Simulation summary

Cu3As (tricopper arsenide) (space group Pm-3n, No. 223) by HISS -> calculated band gap 0.00 eV
S6SnTiZr (space group R3, No. 146), (0001) in-plane biaxial strain of +2%, no out-of-plane cell relaxation by GLLB-SC -> calculated band gap 1.15 eV
Pb2S3SeSn2 (space group Cmmm, No. 65), +1% axial strain along [001] at fixed cross-section by DFT-PBEsol -> calculated band gap 0.00 eV
CrTa7 (space group R-3m, No. 166) by revTPSS -> calculated band gap 0.00 eV
CoO4Pt (space group I41md, No. 109), antiferromagnetic order between adjacent (001) planes by DFT-r2SCAN -> calculated band gap 0.00 eV
Sb2SrV (space group R-3m, No. 166), cell parameters taken from SrZrSb2 by DFT-r2SCAN -> calculated band gap 0.00 eV
MgO4V2 (space group I41/amd, No. 141), under 2.5 GPa pressure by DFT-r2SCAN -> calculated band gap 0.00 eV
Pb3Te4Zn (space group R-3m, No. 166) by HSE12 -> calculated band gap 0.39 eV
AuSbZn (space group P63mc, No. 186), ε_biax = +3% in the (0001) plane by DFT-r2SCAN -> calculated band gap 0.00 eV
ZrTiO4 (zirconium titanate) (space group P-421m, No. 113), +2% [001] uniaxial strain by r2SCAN+rVV10 -> calculated band gap 2.69 eV [observed: unstrained ZrTiO4 (alloy, Pbcn): band gap = 3.65 eV (diffuse reflectance at room temperature)]
AlInN2 (space group P3m1, No. 156) by GW (G0W0@HSE06) -> calculated band gap 2.55 eV [observed: Al0.5In0.5N (alloy, wurtzite, P63mc): optical gap = 2.56 eV (film, sputtered on sapphire, degenerate n-type 10^20-10^21 cm-3, Burstein-Moss shifted)]
In2B3N5 (space group I-4m2), at 2 GPa by DFT-PBEsol -> calculated band gap 0.59 eV
Hf2N4VZr (space group Pmmm, No. 47), cell parameters taken from Hf2ZrTiN4 by DFT-r2SCAN -> calculated band gap 0.00 eV
Ge3SeTe2 (space group P3m1) by DFT (LDA) -> calculated band gap 0.40 eV
Y3ScGeBiS2 (space group Pm) by HSE03 -> calculated band gap 0.00 eV
GeSi7 (space group Cm, No. 8) by GW (G0W0@PBEsol) -> calculated band gap 0.99 eV
CO2 (carbon dioxide) (space group P42/mnm, No. 136) by HSE06+D3 -> calculated band gap 8.33 eV
C10Cl8 (octachloronaphthalene) (space group P21/c, No. 14) by HSE06+D3(BJ) -> calculated band gap 2.97 eV
GaS2Sc4Se (space group P2/m, No. 10) by HSE12s -> calculated band gap 0.00 eV
Mo6NbTa5 (space group Immm, No. 71), (100) in-plane biaxial strain of -4.5%, no out-of-plane cell relaxation by DFT (LDA) -> calculated band gap 0.00 eV
fcc Fe (space group Fm-3m), -1.5% uniaxial strain along [110], other dimensions held by MS-B86bl -> calculated band gap 0.00 eV [observed: unstrained Fe (gamma, Fm-3m): band gap = 0 eV (metallic, no gap)]
Ca6Cd2N (space group Fm-3m, No. 225), ε_biax = -0.5% in the (111) plane by r2SCAN+SOC -> calculated band gap 0.00 eV
Al2NiRu4W (space group R-3m, No. 166) by OFR2 -> calculated band gap 0.00 eV
AlRh2Ta (space group P4/mmm, No. 123), -3% [110] uniaxial strain by optB88-vdW -> calculated band gap 0.00 eV